Computed values

Formula  Symmetry  System  Method  Remark  Result  experimental value
Al2GaScO6  No. 146  -  MACE-MPA-0+D3(BJ) (machine-learned potential)  -  V/N 9.6 A^3/atom  -
CsCl-type lithium auride  No. 221  -  DFT-PBE  -  ρ 10.97 g/cm³; nearest-neighbor distance averaged over all atoms 2.716 Å; lattice parameter a 3.137 Å; mean Li-site bond distance (CN = 8) 2.716 Å  -
germanium selenide  -  2D slab  DFT-PBE  doubtful  electron effective mass 0.20 m0  -
Al2PAs  No. 160  ε_[0001] = -1.5%, uniaxial  PET-MAD-S 1.6+D3(BJ) (machine-learned potential)  -  ΔE vs. the undeformed cell 2.113 meV per atom; applied uniaxial stress (σ > 0 for tension) -2.097 GPa  -
YAlN2  P3m1  -  hybrid DFT (HSE06)  -  computed direct gap E_g,dir 3.623 eV  -
PZT 50/50  No. 123  initial structure: P4/mmm  SevenNet-l3i5 (machine-learned potential)  -  min. optical phonon freq. at Γ (imag. as negative) -291.5 cm⁻¹  -
zinc-blende SiGe  -  P = 4 GPa  DFT-PBEsol  -  V/N 20.3 A^3/atom  -
Ru2LaKO6  No. 123  ε_[001] = -1.2%, uniaxial  DFT-PBE  -  N(E) within ~0.2 eV of E_F 0.659 states/eV per atom; ΔE vs. the undeformed cell 1.276 meV per atom; applied uniaxial stress (σ > 0 for tension) -2.130 GPa  -
MgZn3S3Se  P3m1  -  PET-OMat-S (machine-learned potential)  -  min. optical phonon freq. at Γ (imag. as negative) 44.34 cm⁻¹  -
Hf5ZrN6  C2/m  -  PET-OMAD-S (machine-learned potential)  -  formation energy per atom -1.95 eV/atom  -
SnNbS4  -  2D slab  DFT-PBEsol  -  electron work function 5.65 eV  -
SnC8Si  No. 8  -  DFT-PBEsol  -  ρ 4.955 g/cm³; nearest-neighbor distance averaged over all atoms 1.644 Å; lattice parameter a 9.242 Å; unit-cell parameter b 2.792 Å; lattice parameter c 7.108 Å; ∠(a, c) of the conventional cell 117.4 °  -
Sn2BaCaO6  No. 123  -  MACE-MPA-0 (machine-learned potential)  -  min. optical phonon freq. at Γ (imag. as negative) -126.6 cm⁻¹  -
alpha-titanium  No. 194  -2.4% (10-10) biaxial strain  DFT-PBEsol  -  N(E) within ~0.2 eV of E_F 1.103 states/eV per atom; average v_F 2.588 10⁵ m/s  -
ZrMoP  P-62m  -0.8% biaxial strain in the (0001) plane  DFT-PBE  doubtful: it includes the strain energy of another functional's geometry  ΔE vs. the undeformed cell 8.965 meV per atom  -
AlGa3O6  No. 8  P = 5 GPa  HSE06@PBE  -  computed direct gap E_g,dir 4.440 eV  Al0.5Ga1.5O3 (alloy, monoclinic beta, C2/m): band gap = 5.15 eV (film, XPS energy loss onset)